Computed values

Task: estimate the PBE result for F substituting for H in BaGa2H2 [P-3m1] (1 in 12).
Answer: density of states N(E) averaged over approximately EF ± 0.4 eV 0.077 states/eV per atom

Task: estimate the PBEsol result for WMoN2 [No. 156].
Answer: density of states N(E) averaged over approximately EF ± 0.4 eV 0.376 states/eV per atom

Task: estimate the PBE result for the (10-10) surface plane of molybdenum mononitride (MoN) [No. 194] (film thickness 12.3 Å).
Answer: work function Φ 4.52 eV
In the lab, MoN (phase not stated) shows a work function of 5.33 eV (capacitor top electrode material).

Q: What does PBEsol give for the (0001) surface of K3Sb [P63/mmc] (10.7 Å film)?
A: The theoretical lowest direct bandgap is 0.598 eV.
In experiments on K3Sb (hexagonal, Na3As type, P63/mmc), the band gap is 1.1 eV (n-type).

Task: estimate the PW91 result for the (001) anhydrite-type NaO4Cl surface (film thickness 7.1 Å) (remark: doubtful: it includes the strain energy of another functional's geometry).
Answer: surface formation energy 0.16 J/m²

Q: What does PBEsol give for a neutral Br vacancy in rock-salt AgBr [Fm-3m] (32-atom cell, Ag-rich)?
A: The formation energy is 0.70 eV.

Task: estimate the SevenNet-l3i5 (machine-learned potential) result for fergusonite yttrium orthotantalate [No. 15].
Answer: formation energy -3.25 eV per atom
In experiments on it, the formation enthalpy is -2067 kJ/mol (powder, 298 K, oxide melt solution calorimetry).

Task: estimate the vdW-DF-C09 result for the neutral point defect Ag_Y in MgYAg [No. 157] (27-atom simulation cell, with respect to the elemental phases) (remark: doubtful: it includes the strain energy of another functional's geometry).
Answer: formation energy 1.43 eV

Q: What does TASK give for a neutral Ga-on-As antisite in zinc-blende GaAs [F-43m] (32-atom cell) (remark: doubtful: the moment doesn't fit the electron count, so bands are partly filled on this k-mesh)?
A: The M_tot per cell is 0.889 μ_B and the largest single-site spin moment (m_max) is 0.114 μ_B.

Q: What does PBE give for the (100) ZrTiSi2 surface [No. 31] (film thickness 3.7 Å) (remark: doubtful: it includes the strain energy of another functional's geometry)?
A: The surface formation energy is 1.88 J/m².

Q: What does PBEsol give for the neutral point defect V_K in muriate of potash (KCl) [No. 71] (32-atom supercell at -1% (110) epitaxial strain)?
A: The theoretical largest gap near EF is 5.210 eV and the theoretical highest occupied to lowest unoccupied eigenvalue gap is 0.000 eV.
In the lab, undoped KCl (Fm-3m) shows a band gap of 8.4 eV (direct).

Task: estimate the PBEsol result for the (110) surface of NiO [Fm-3m] (5.8 Å film) (remark: not the ground state; doubtful).
Answer: net magnetization 0.19 μB per atom